formula; space group; system; method; atomic volume [Å³ per atom]; experiment
cubic calcium hexafluorotitanate (CaTiF₆); Fm3̄m; ε_biax = +2% in the (001) plane; PET-MAD-S 1.6 (machine-learned potential); 18.1; unstrained CaTiF6 (R-3m): volume 16.99 Å³/atom (diffraction)
monoclinic C₅H₄N₂O₂; P2₁/m; 4 GPa; PET-OMAD-S+D3(BJ) (machine-learned potential); 7.9; C5H4N2O2 (P21/m) at ambient pressure: volume 10.17 Å³/atom (293 K, diffraction)
LuV2; P6/mmm; -; LDA; 16.6; -
In2CuVS4; Amm2; -; r2SCAN; 22.6; -
SnGe2Si13; P-42m; -; GFN1-xTB (tight binding); 22.8; -
trigonal lead mercury selenide (Pb₃Hg₅Se₈); P3m1; -; PBEsol; 32.2; -
monoclinic Pd-Cu-Ag compound Pd₂Cu₂Ag₃; Cm; ε_biax = +1% in the (010) plane; r2SCAN; 15.0; -
hexagonal magnesium aluminum boride (Mg₃AlB₈); P6/mmm; -; SG4; 9.1; -
Nb2NiPt; P2/m; -0.75% biaxial strain in the (001) plane; r2SCAN; 15.1; -
stannite Cu₂HgSiTe₄; -; uniaxially strained by -1% along [100]; r2SCAN; 27.9; -
monoclinic Ta-Mo compound TaMo; C2/m; -; EAM (force field); 16.7; -
triclinic PN₂Cl₅; P1; 1.5 GPa; PET-MAD-S 1.6+D3(BJ) (machine-learned potential); 22.2; -
Ca2PtNi3; R-3m; -; HSE06; 16.1; -
monoclinic lithium yttrium ruthenium oxide (LiY₂RuO₆); C2/m; 5 GPa; HSE06; 10.9; -
monoclinic Sr₂CdGeN; P2₁/m; -; vdW-DF2; 27.2; -
monoclinic indium aluminum arsenide (In₃AlAs₄); Cm; P1 ordered phase, 46% dissimilar pairs; PBEsol; 26.8; -
monoclinic lanthanum zinc silicide (LaZnSi₂); P2₁/m; uniaxially strained by +1.5% along [100]; PBEsol; 19.5; -
trigonal Ga₂B₂As₃Sb; P3m1; ε_biax = -2% in the (101̄0) plane; HSE06; 18.7; -
orthorhombic tantalum rhodium gold antimonide (Ta₁₂RhAuSb₂); Pmm2; ε_biax = +0.8% in the (001) plane; SevenNet-l3i5 (machine-learned potential); 18.4; -
monoclinic Pt₂SnGeSe₂; P2₁; -; MACE-MPA-0 (machine-learned potential); 20.1; -
hexagonal Ti-Ta compound Ti₅Ta; P6̄2m; uniaxially strained by -1.2% along [0001]; HSE06; 17.3; -
Sc3Se2S2; C2/m; -1% uniaxial strain along [010]; r2SCAN; 22.2; -
hexagonal Eu-Cu-Al compound EuCu₂Al₃; P6/mmm; -; r2SCAN; 17.2; -
monoclinic Sn₃Si₃N₈; Pm; -; r2SCAN; 13.3; -